Computed values

compound & space group & case & method & volume [Å³ per atom] & experiment \\
\hline
rhombohedral ordered In$_{1.5}$Al$_{0.5}$O$_{3}$ & R3, rhombohedral & +1.2% biaxial strain in the (10-10) plane & PBE & 12 & - \\
tetragonal Hg$_{2}$GeSe$_{4}$ & I$\bar{4}$, tetragonal & +1.5% biaxial strain in the (100) plane & CHGNet 0.3.0+D3(BJ) (machine-learned potential) & 27 & unstrained Hg2GeSe4 (I-4): volume = 25.87 Å³/atom (150 K, diffraction) \\
tetragonal Sr$_{2}$PdCdO$_{4}$ & P4/mmm, tetragonal & - & PBEsol & 18 & - \\
rock-salt ScN & Fm-3m & -3% biaxial strain in the (001) plane & r²SCAN & 11 & unstrained ScN (Fm-3m): volume = 10.94 Å³/atom (diffraction) \\
B2 CsI & - & - & PBEsol & 46 & volume = 47.62 Å³/atom (diffraction) \\
orthorhombic WMoIrPt & Pmm2, orthorhombic & +1% uniaxial strain along [001] & MACE-MPA-0 (machine-learned potential) & 15 & - \\
tetragonal ordered Mg$_{0.6}$Cd$_{0.4}$O & I4/mmm, tetragonal & - & PBEsol & 11 & - \\
δ-MoN & P63mc & - & PET-MAD-S 1.6 (machine-learned potential) & 10 & volume = 10.01 Å³/atom (diffraction) \\
TaNb3As2P2 & Cm & -1% biaxial strain in the (001) plane & PBEsol & 16 & - \\
rhombohedral NbMn$_{2}$Ni & R$\bar{3}$m, rhombohedral & - & PBE & 13 & - \\
Ga4TeSe2S & P3m1 & - & PET-MAD-S 1.6+D3(BJ) (machine-learned potential) & 25 & - \\
Ga3AlSb2As2 & Pmm2 & +3% biaxial strain in the (100) plane & PET-OMat-S (machine-learned potential) & 28 & - \\
Ru3Ni3P4 & Pmm2 & -1.6% uniaxial strain along [001] & PBE & 13 & - \\
ZrNbCN & P4/mmm & -0.5% uniaxial strain along [001] & CHGNet 0.3.0 (machine-learned potential) & 12 & - \\
Hf6CN5 & P-3m1 & - & PET-OMat-S (machine-learned potential) & 12 & - \\
orthorhombic CdHg$_{2}$Te$_{3}$ & Imm2, orthorhombic & -2% biaxial strain in the (010) plane & Stillinger-Weber (force field) & 33 & - \\
Zn4SiGe3N8 & P1 & +2.4% uniaxial strain along [010] & r²SCAN & 12 & - \\
orthorhombic Mn$_{2}$Co$_{2}$PdNi$_{3}$ & Pmm2, orthorhombic & - & PET-OMat-S (machine-learned potential) & 12 & - \\
SnO2 & P6222 & - & PBEsol & 23 & SnO2 (P42/mnm): volume = 11.92 Å³/atom (diffraction) \\
cubic Cu$_{2}$O & Pn$\bar{3}$m, cubic & - & PBE & 13 & volume = 12.97 Å³/atom (diffraction) \\
trigonal WMoSi$_{2}$C$_{4}$ & P3m1, trigonal & +1% biaxial strain in the (0001) plane & PET-OMAD-S (machine-learned potential) & 12 & - \\
hexagonal In$_{2}$GaAlO$_{6}$ & P$\bar{6}$m2, hexagonal & +1% biaxial strain in the (0001) plane & PBE & 12 & - \\
rhombohedral TaWCSi & R3m, rhombohedral & - & PET-OMat-S (machine-learned potential) & 14 & - \\
tetragonal Cu$_{3}$S$_{2}$ & P4mm, tetragonal & - & r²SCAN & 15 & - \\